According to PBE, a nanosheet of Ca2 Cl1 Fe1 O3 has a work function of 4.80 eV.

According to PBE, Cu2 Nb1 Ti1 (space group Pmm2, orthorhombic) has a density of 7.487 g/cm³, a mean distance to the nearest neighbour of 2.697 Å, a lattice constant a of 2.730 Å, a lattice constant b of 4.646 Å, a lattice constant c of 4.683 Å and a mean distance from the Nb site to its 12 nearest neighbours of 2.762 Å.

At the GW (G0W0@PBE) level, marcasite-type RuP2 (space group Pnnm) shows a calculated smallest direct gap of 1.431 eV.

At the PBE level, Ca1 Hf2 O6 Pb1 (space group Amm2, orthorhombic) shows an electron effective mass of 0.70 electron masses.

According to optB88-vdW, Ge2C3 (space group R3m) has a calculated band gap of 0.00 eV.

According to PET-OMAD-S (machine-learned potential), Al1 As3 Ga1 In1 (space group Imm2, orthorhombic) has a lowest optical phonon at the zone centre (negative if imaginary) of 53.19 cm⁻¹.

In experiments on unstrained NiO (Fm-3m), the ordered moment is 1.93 μB (for Ni). According to PBEsol, rock salt nickel oxide (in the MnO lattice) has a density of states within about 0.2 eV of the Fermi level of 0.626 states/eV per atom, a mean Fermi velocity of 2.541 10⁵ m/s, a spin polarisation near the Fermi level of 1.04 % and a largest spin moment on one atom of 1.459 μB.

At the PBE level, ordered In0.5Ga0.5Bi (space group P3m1, trigonal) shows a density of states within about 0.2 eV of the Fermi level of 0.099 states/eV per atom.

As measured, unstrained Ge (Fd-3m) has a volume of 22.64 Å³/atom (298 K, diffraction). According to GFN1-xTB (tight binding), hexagonal-diamond Ge (space group P63/mmc) (+0.75% biaxial strain in the (0001) plane) has a volume of 24.6 Å³ per atom.

When CoFe (Pm-3m) is measured, the saturation moment per atom is 2.42 μB (ordered alloy). According to r²SCAN+rVV10, B2 CoFe (space group Pm-3m) has a magnetic moment of 2.41 μB per atom.

When Bi (R-3m) is measured, the bulk modulus is 30 GPa. According to PBEsol, simple cubic bismuth (space group Pm-3m, cubic) has a bulk modulus of 54 GPa.

According to LDA, FeCoNi (space group I4mm) (+1% biaxial strain in the (100) plane) has a density of states within about 0.2 eV of the Fermi level of 1.259 states/eV per atom, a mean Fermi velocity of 2.439 10⁵ m/s, a spin polarisation near the Fermi level of -65.35 % and a largest spin moment on one atom of 2.474 μB.

Experimentally, unstrained SiO2 (P6222) has a volume of 13.23 Å³/atom (diffraction). At the PBE level, high quartz (silica) ((0001) biaxial strain, ε = +3%) shows a volume of 14.3 Å³ per atom.

At the LDA level, ordered GeS0.25Se0.5Te0.25 (space group Pm, monoclinic) ((001) biaxial strain, ε = +1%) shows a calculated band gap of 0.67 eV.

In the lab, GaAs (F-43m) shows a shear modulus of 46.6 GPa, a Young's modulus of 119 GPa (single crystal) and a Poisson's ratio of 0.24. At the r2SCAN level, NaCl-type gallium arsenide shows a density of states within about 0.2 eV of the Fermi level of 0.534 states/eV per atom, a mean Fermi velocity of 9.180 10⁵ m/s, a shear modulus (Hill average) of 31.08 GPa, a Young's modulus (Hill average) of 83.15 GPa, an energy relative to the zinc blende structure of 404.7 meV/atom and a Poisson's ratio (Hill average) of 0.338.

At the PBE+SOC level, a nanosheet of ordered GeS0.5Se1.5 (in the Sn2SSe3 lattice) (remark: doubtful) shows an electron affinity of 6.04 eV.

At the PBEsol level, MoGeSi (space group Fdd2) shows a formation energy of -0.30 eV per atom.

At the GFN1-xTB (tight binding) level, tetragonal copper(I) tetraiodomercurate(II) (ε = +2.4% along [110], all other strain components zero) shows an electron effective mass of 0.26 electron masses.

According to MACE-MPA-0 (machine-learned potential), NaTl-type NaIn has an energy relative to the C2/m structure of -47.37 meV/atom.

According to r2SCAN, ordered Na0.5Li0.5TaO3 (space group R3, rhombohedral) has a calculated smallest direct gap of 3.812 eV.

According to PBEsol, HfZrN2 (space group P4/mmm) has a density of states within about 0.2 eV of the Fermi level of 0.318 states/eV per atom and a mean Fermi velocity of 9.892 10⁵ m/s.

According to PBEsol, Ag1 Li1 Se1 (space group P4/nmm, tetragonal) (in the LiAgS lattice) (remark: doubtful) has a density of states within about 0.4 eV of the Fermi level of 0.074 states/eV per atom.

According to LDA, Ba2 O6 Sb1 Ta1 (space group Fm-3m, cubic) has a calculated smallest direct gap of 1.628 eV.

According to PBE, Ba2 Cl1 P1 (space group R-3m, rhombohedral) (uniaxially strained by +3% along [1-100]) has a lowest optical phonon at the zone centre (negative if imaginary) of 67.27 cm⁻¹.